Task: estimate the r2SCAN meta-GGA result for Sr$_4$Pd$_8$Bi$_3$Sb (strontium palladium bismuth antimonide) (Fmm2).
Answer: computed energy band gap 0.00 eV

Q: What does r2SCAN meta-GGA give for a (110) film of RuPtNi2Al2 (about 8 Å thick, with Cu for the outermost Al) (remark: doubtful: the cell isn't fully relaxed)?
A: The DOS within ~0.2 eV of E$_F$ is 0.829 states/eV per atom, the degree of spin polarisation around E$_F$ is -12.97 % and the largest local spin magnetic moment μ$_{spin}$ is 1.489 μB.

Q: What does DFT-LDA give for the (11-20) surface of MgTiN2 (R-3m) (13.5 Å film)?
A: The electron affinity χ is 3.78 eV.

Q: What does MACE-MPA-0 (machine-learned potential) give for a neutral iron-on-iridium antisite defect (Fe$_{Ir}$) in Hf$_2$FeIr intermetallic (P4/mmm) (32-atom supercell, referenced to the pure elements)?
A: The E$_{form}$ is 1.10 eV.

Q: What does DFT (PBEsol) give for an arsenic-on-indium substitution (As$_{In}$) in w-InN (1 out of 24)?
A: The substitution energy is 1.50 eV.

Task: estimate the r2SCAN meta-GGA result for AuO (C2/c).
Answer: DOS within ~0.2 eV of E$_F$ 0.185 states/eV per atom

Q: What does HSE06 hybrid DFT give for ScInGa2O6 (Imm2)?
A: The formation energy is -2.31 eV per atom.

Task: estimate the OFR2 result for a niobium-on-molybdenum substitution (Nb$_{Mo}$) in MoPt$_2$Cu intermetallic (P4/mmm) (1 out of 8) (remark: doubtful: it includes the strain energy of another functional's geometry).
Answer: substitution energy -0.87 eV

Q: What does r2SCAN meta-GGA give for Ag$_4$Se$_4$Si (Cm)?
A: The minimum atomic pair distance r$_{min}$ is 2.298 Å.

Q: What does SOGGA give for a (100)-oriented surface of La$_6$ZnIn$_5$ intermetallic (Cmmm) (film thickness 8.2 Å)?
A: The work function Φ is 3.34 eV.

Q: What does optB88-vdW give for a (100)-oriented surface of Zr$_2$Rh$_2$In intermetallic (P4/mbm) (film thickness 3.7 Å) (remark: doubtful: it includes the strain energy of another functional's geometry)?
A: The surface energy is 1.96 J m-2.

Q: What does HSE06 hybrid DFT give for ZrTiSn intermetallic (P4/nmm)?
A: The computed energy band gap is 0.00 eV.

Q: What does HSE06 hybrid DFT give for a (110)-oriented surface of MnAgZn intermetallic (P4/nmm) (film thickness 7.9 Å)?
A: The work function Φ is 4.55 eV.

Q: What does DFT (PBEsol) give for Ta5Mo4Co (P4/mmm) (remark: without LO-TO splitting)?
A: The top zone-centre optical mode is 246 cm^-1.

Q: What does r2SCAN meta-GGA give for Pb substituting for Bi in ScTl2BiS4 (P2/m) (1 in 4)?
A: The cell parameter a is 6.978 Å, the length of lattice vector b is 3.943 Å, the cell length c is 7.664 Å, the doped-site bond distance d$_{avg}$, averaged over the 6 nearest neighbours is 2.885 Å and the per-atom volume change ΔV/V$_0$ is -0.680 %.

Task: estimate the HSE06 hybrid DFT result for a platinum-on-palladium substitution (Pt$_{Pd}$) in merenskyite (PdTe$_2$) (1 out of 9).
Answer: DOS within ~0.4 eV of E$_F$ 0.350 states/eV per atom

Task: estimate the DFT (PBEsol) result for ordered BeHg$_{0.5}$Zn$_{0.5}$Te$_2$ (Cm).
Answer: average volume per atom 26.5 Å3/atom

Task: estimate the PBEsol+SOC result for NiVO$_4$ (nickel vanadium oxide) (C2/c).
Answer: total magnetic moment per atom 0.17 μB/atom

Task: estimate the HSE06 hybrid DFT result for a (001)-oriented surface of Zr$_2$CuSi$_4$ (zirconium copper silicide) (Cmcm) (film thickness 7.3 Å).
Answer: DOS within ~0.2 eV of E$_F$ 0.307 states/eV per atom

Q: What does vdW-DF give for a (010)-oriented surface of AsSeY (Pnma) (film thickness 5.8 Å)?
A: The computed energy band gap is 0.00 eV.

Task: estimate the DFT (PBEsol) result for ordered Cd$_{0.6}$Hg$_{0.4}$S$_{0.8}$Te$_{0.2}$ (Imm2).
Answer: formation energy -0.41 eV per atom

Task: estimate the r2SCAN meta-GGA result for a (110)-oriented surface of half-Heusler CoSnTa (F$\bar{4}$3m) (film thickness 4.2 Å).
Answer: work function Φ 4.31 eV

Task: estimate the MACE-MPA-0 (machine-learned potential) result for LaAg$_2$Al$_2$ intermetallic (I4/mmm).
Answer: bulk modulus B$_0$ 70 GPa

Q: What does AM05 give for A15 Nb3Ge (Pm-3n)?
A: The DOS within ~0.4 eV of E$_F$ is 1.122 states/eV per atom.

In experiments on TaRh3 (Pm-3m), the volume is 14.38 Å³/atom (diffraction).
Q: What does r2SCAN meta-GGA give for TaRh3 (P63/mmc)?
A: The average volume per atom is 14.4 Å3/atom.

Task: estimate the DFT (PBEsol) result for a (001)-oriented surface of orthorhombic antiperovskite OSiSr$_3$ (film thickness 10.6 Å).
Answer: surface energy 0.63 J m-2

Q: What does r2SCAN meta-GGA give for SrFeB (P4/nmm)?
A: The computed energy band gap is 0.00 eV.

Task: estimate the SG4 result for the (100) surface of Ba2Sr2P2O (I4/mmm) (9.6 Å film).
Answer: E$_{vac}$ − E$_{VBM}$ 2.15 eV

Q: What does SevenNet-l3i5 (machine-learned potential) give for Nb$_2$CoPtGe$_2$ (niobium cobalt platinum germanide) (Pmc2$_1$)?
A: The formation energy is -0.52 eV per atom.

Task: estimate the r2SCAN meta-GGA result for a (101)-oriented surface of GeSi$_2$ (I4$_1$/amd) (H-capped slab of thickness 15.2 Å).
Answer: E$_{vac}$ − E$_{VBM}$ 4.65 eV

Task: estimate the HSE06 hybrid DFT result for a (010)-oriented surface of ordered In$_{0.4}$Ga$_{0.6}$P$_{0.4}$Sb$_{0.6}$ (Cm) (film thickness 4.2 Å).
Answer: computed energy band gap 1.98 eV

Q: What does HSE06 hybrid DFT give for a tungsten-on-zirconium substitution (W$_{Zr}$) in ordered Hf$_{0.5}$Zr$_{0.5}$NiGe$_2$ (P4mm) (1 out of 4)?
A: The DOS within ~0.4 eV of E$_F$ is 0.447 states/eV per atom.